formula; space group; system; functional; remark; computed VBM–CBM gap [eV]; experiment
ZrNi5; Cmmm, orthorhombic; uniaxially strained by +1.6% along [010], zero transverse strain; HISS; -; 0.00; unstrained ZrNi5 (AuBe5 type, F-43m): band gap 0 eV (a metal, no gap)
Mg2Mn5STe6; R3m, rhombohedral; same cell size and shape as Mg2Zn5STe6; PBEsol; -; 0.00; -
PbZn4Te3Se2; C2/m; -; HSE06; -; 0.00; -
Ir2CoNi; I-4m2; -; LDA; -; 0.00; -
W2SiGe3; Amm2, orthorhombic; -; HISS+SOC; -; 0.00; -
ScZnRhO4; Imma, orthorhombic; -; evGW0@PBEsol; -; 2.08; -
hafnium triselenide (HfSe3); P2_1/m, monoclinic; +0.75% uniaxial strain parallel to [010]; HSE06+D3(BJ); -; 0.67; unstrained HfSe3 (P21/m): band gap 1.02 eV
Hg3PtSn8; Pm-3m, cubic; same cell size and shape as Zn3PtSn8; HSE06; -; 0.00; -
Zr3SSe5; P3m1; -; GW (G0W0@HSE06); -; 1.29; -
MgScNO; P4/mmm, tetragonal; external pressure of 12 GPa; HSE06; -; 1.92; -
SrGa4O7; C2/c; +1.5% uniaxial strain along [010], other dimensions held; HSE06; -; 4.28; -
CaMgYWO6; Cm, monoclinic; -; HSE06; -; 0.00; -
rock-salt sodium bromide; -; -; WC; -; 4.05; band gap 7.5 eV (NaCl structure, approximate value)
4H-silicon carbide; -; initial space group P63mc; HSE06; -; 3.17; band gap 3.26 eV (4H, indirect)
Zr3S4Se2; P3m1, trigonal; -; PBEsol+SOC; -; 0.39; -
SrPdFeGe2; F222, orthorhombic; -; HSE06; doubtful: the cell isn't fully relaxed; 0.00; -